Simulation summary

compound & symmetry & case & method & remark & result & experiment \\
\hline
rhombohedral SbI3 & R-3, no. 148 & - & LDA & - & calculated band gap 1.91 eV & band gap 2.3 eV \\
tetragonal GeO2 (100) & P4_32_12, no. 96 & 7.5 Å thick layer & PET-OMat-S (machine-learned potential) & - & surface energy 0.43 J/m² & - \\
trigonal SnSSe & P3m1, no. 156 & 2D form, 1 layer thick & r2SCAN+D3(BJ) & doubtful: it includes the strain energy of another functional's geometry & energy of formation -0.42 eV per atom & - \\
rutile MgF2 & - & - & PET-MAD-S 1.6 (machine-learned potential) & - & volume 10.8 Å³ per atom & volume 10.87 Å³/atom (diffraction) \\
TiSiGe & C2/m & - & GGA-PBEsol & - & lattice constant a 13.74 Å; lattice constant b 3.577 Å; lattice constant c 7.231 Å; density 5.555 g/cm³; mean distance to the nearest neighbour 2.510 Å; β of the conventional cell 90.03 ° & - \\
chalcopyrite ZnGeAs2 & - & neutral Ge self-interstitial (Ge_{i}), relative to the pure elements, supercell of 32 atoms & r2SCAN+D3(BJ) & doubtful: it includes the strain energy of another functional's geometry & defect formation energy 3.00 eV & - \\
orthorhombic SnSiGe2 & Imm2, no. 44 & - & GGA-PBEsol & - & calculated band gap 0.00 eV & - \\
chalcopyrite SnZnP2 (110) & I-42d, no. 122 & 3.9 Å thick layer & LDA & - & electron affinity 4.49 eV & SnZnP2 (chalcopyrite, I-42d): electron affinity 4.25 eV \\
monoclinic Ga5P2As3 (010) & Cm, no. 8 & 5.9 Å thick layer & HSE06@PBE & - & calculated band gap 0.83 eV & bulk GaAs0.6P0.4 (alloy, F-43m): band gap 1.91 eV (300 K) \\
hexagonal BiTeCl & P6_3mc, no. 186 & 2D form, 2-layer-thick film & SevenNet-0+D3(BJ) (machine-learned potential) & - & cleavage energy 0.26 J/m² & - \\
W4Se7S & - & Sb-for-W substitution (Sb_{W}) (next to 6 Se) in a sheet, x_Sb = 8.33% & GGA-PBE & doubtful & net spin moment of the cell 0.000 μB; largest spin moment on one atom 0.000 μB & - \\
TiSe2O6 & P21/c & - & GGA-PBE & - & lattice constant a 4.894 Å; lattice constant b 8.473 Å; lattice constant c 7.119 Å & a = 4.741, b = 8.255, c = 6.755 Å (crystal structure determination, on the paper's own axes) \\
Ni4InSb & P-6m2 & (11-20) surface, 8.6 Å film & LDA & - & work function 4.77 eV & - \\
rhombohedral BiSbSeTe2 & R3m, no. 160 & P-for-Se substitution (P_{Se}), 1 in every 7 substituted & r2SCAN+D4 & doubtful: it includes the strain energy of another functional's geometry & substitution energy 1.57 eV & - \\
trigonal Si3CGe2 & P3m1, no. 156 & neutral C-on-Ge antisite defect (C_{Ge}) (site 2 of 2), relative to the pure elements, supercell of 24 atoms & GGA-PBE & doubtful: it includes the strain energy of another functional's geometry & defect formation energy 0.08 eV & - \\
orthorhombic CsSi (001) & Cmcm, no. 63 & 7.8 Å thick layer & GGA-PBEsol & - & ionization potential 2.34 eV & - \\
rhombohedral BiSbTe3 & R3m, no. 160 & - & PBE+D3(BJ) & - & lattice constant a 4.330 Å; lattice constant c 30.05 Å & - \\
orthorhombic InSc2N3 (001) & Immm, no. 71 & 14.4 Å thick layer & GGA-PBEsol & - & ionization potential 3.72 eV & - \\
CoAuGe2 & Pmn21 & - & GGA-PBE & - & energy of formation 0.01 eV per atom & - \\
B1 MgO (001) & - & 17.0 Å thick layer & PBE+D3(BJ) & - & calculated smallest direct gap 3.655 eV & bulk MgO (NaCl type, Fm-3m): band gap 8.0 eV \\
orthorhombic Ge3Si2C (100) & Imm2, no. 44 & 3.6 Å thick layer & PBE+D3 & - & ionization potential 4.78 eV & - \\
cubic LaB6 & Pm-3m, no. 221 & - & GGA-PBE & - & density of states within about 0.4 eV of the Fermi level 0.118 states/eV per atom & - \\
tetragonal NiPtSi (100) & I-4m2, no. 119 & 7.8 Å thick layer & r²SCAN & - & density of states within about 0.2 eV of the Fermi level 0.482 states/eV per atom & - \\
rhombohedral AlInMgO4 (11-20) & R3m, no. 160 & 8.3 Å thick layer & PBE+D3(BJ) & doubtful: it includes the strain energy of another functional's geometry & surface energy 1.57 J/m² & - \\